Cd4GeS6 (Cc): calculated and measured properties

Density
- calculated, HSE06: 4.47 g/cm³
- calculated, HSEsol: 4.68 g/cm³
- calculated, r2SCAN+rVV10: 4.64 g/cm³
- calculated, PBEsol: 4.699 g/cm³
- calculated, r2SCAN: 4.53 g/cm³
- calculated, r2SCANh: 4.54 g/cm³
- expt.: 4.7 g/cm³ (monoclinic)
- expt.: 4.57 g/cm³ (monoclinic)

Volume
- calculated, HSE06: 24.14 Å³/atom
- calculated, r2SCANh: 23.76 Å³/atom
- calculated, PBEsol: 22.96 Å³/atom
- calculated, r2SCAN+rVV10: 23.26 Å³/atom
- calculated, r2SCAN: 23.82 Å³/atom
- calculated, PBE: 24.81 Å³/atom
- calculated, HSEsol: 23.06 Å³/atom
- calculated, PET-OMat-S+D3(BJ) (machine-learned potential): 23.29 Å³/atom
- expt.: 23.09 Å³/atom (diffraction)
- expt.: 23.06 Å³/atom (293 K, diffraction)

Band gap
- calculated, HSE06: 2.44 eV
- calculated, PBE: 1.31 eV
- calculated, r2SCAN: 1.86 eV
- calculated, PBEsol: 1.29 eV
- calculated, HSEsol: 2.37 eV
- calculated, r2SCANh: 2.48 eV
- calculated, r2SCAN+rVV10: 1.84 eV
- calculated, LDA: 1.18 eV
- expt.: 2.49 eV (single crystal, direct, photocurrent quantum yield spectra)
- expt.: 2.52 eV